First-principles data

ThCr2Si2-type Pd₂BaAs₂; HSEsol; lattice constant a: 4.453 Å; lattice constant c: 10.205 Å; vs measured: a = 4.489, c = 10.322 Å (ThCr2Si2-type tetragonal, single crystal, 300 K, powder X-ray diffraction)
cubic Pt₂Gd (Fd3̄m, cubic); PBE; spin moment of Gd: 6.95 μB
zircon-type terbium orthovanadate; r2SCANh; isotropic shear modulus: 54.2 GPa; isotropic Young's modulus: 145 GPa; isotropic Poisson's ratio: 0.334; elastic constant C11: 266 GPa; elastic constant C12: 49.2 GPa; elastic constant C13: 91.0 GPa; vs measured: C11 = 240 GPa, C12 = 55 GPa
PbCl2-type tin dichloride; PBE+D3; volume: 26 Å³ per atom; vs measured: volume = 26.49 Å³/atom (diffraction)
orthorhombic HgBaS₂ (Pmc2₁, orthorhombic); r2SCAN+D4; formation energy: -1.4 eV per atom
X2-yttrium oxyorthosilicate; HSE06+D3; electronic permittivity: 3.18; vs measured: electronic permittivity = 3.11 (least principal value, infrared generalized ellipsometry)
stephanite (Ag₅SbS₄); PBE0; formation energy: -0.2 eV per atom
D019 lanthanum trialuminide; BLYP; volume: 24 Å³ per atom
orthorhombic chromium monoboride; HSEsol; spin moment of Cr: 1.15 μB
tetragonal Au₂Er (I4/mmm, tetragonal); OFR2; lattice constant a: 3.658 Å; lattice constant c: 8.872 Å; vs measured: a = 3.665, c = 8.932 Å (CaC2 type)
α-moly disilicide; r2SCAN+D4; formation energy: -0.5 eV per atom; vs measured: formation enthalpy = -131 kJ/mol (298 K, thermochemical tables)
chalcopyrite silver aluminum ditelluride; r²SCAN; formation energy: -0.4 eV per atom
hexagonal AgYbGe (P6̄2m, hexagonal); RPBE; bulk modulus: 58 GPa
monoclinic In₂Li₂GeSe₆ (Cc, monoclinic), on the r2SCAN+rVV10 structure; an optimally tuned hybrid with spin-orbit coupling; theoretical band gap: 2.6 eV; vs measured: band gap = 2.3 eV (powder)
Yb2Ni12P7 (P-6); r2SCANh; formation energy: -0.8 eV per atom
rhombohedral arsenous iodide (R3̄, rhombohedral); r2SCAN0; theoretical least direct gap: 3.98 eV